{"formula": "magnesium telluride (MgTe)", "sg": "No. 216", "case": "under an applied pressure of 3 GPa", "xc": "GLLB-SC", "effective mass of electrons [mₑ]": 0.38}
{"formula": "intermetallic Pt₂Ni₃IrAl₆", "sg": "No. 38", "xc": "rev-vdW-DF2", "remark": "doubtful: it includes the strain energy of another functional's geometry", "formation energy from the elements [eV/atom]": -0.79}
{"formula": "Mo4AlGeC2", "sg": "P-6m2", "xc": "DFT-HSE06", "lowest q = 0 optical phonon frequency ν_opt (minus sign if imaginary) [cm⁻¹]": 76.69}
{"formula": "intermetallic FeRhAg", "sg": "No. 129", "xc": "DFT-PBEsol", "remark": "not the ground state", "electronic density of states near the Fermi level (within about 0.2 eV) [states/eV per atom]": 1.056, "spin polarization near the Fermi level [%]": -9.96, "largest single-site spin moment (m_max) [Bohr magnetons]": 2.656, "magneto-crystalline anisotropy energy per atom (positive values indicate an easy axis) [meV per atom]": 0.054, "MCA energy density (+ easy axis, − easy plane) [MJ/m³]": 0.626, "atomic orbital magnetic moment (most magnetic element) [Bohr magnetons]": 0.068}
{"formula": "intermetallic AlCo₂Cu₅", "sg": "No. 12", "xc": "EAM (force field)", "remark": "without LO-TO splitting", "highest optical phonon frequency at Γ [cm⁻¹]": 312}
{"formula": "intermetallic Cr₂Ni₂AgAu₃", "sg": "No. 69", "xc": "DFT-HSE06", "electronic density of states near the Fermi level (within about 0.2 eV) [states/eV per atom]": 0.208, "spin polarization near the Fermi level [%]": -4.86, "largest single-site spin moment (m_max) [Bohr magnetons]": 4.090}
{"formula": "MgB2Se4", "sg": "I4/m", "xc": "DFT-PBEsol", "lowest q = 0 optical phonon frequency ν_opt (minus sign if imaginary) [cm⁻¹]": 65.71, "⟨ε∞⟩": 6.987, "orientationally averaged refractive index in the long-wavelength limit": 2.643}
{"formula": "CO₂ phase I", "xc": "HSE06+D3", "remark": "doubtful: two programs disagree under rVV10", "volume per atom [Å³/atom]": 15.1, "measured": "volume 14.82 Å³/atom (150 K, diffraction)"}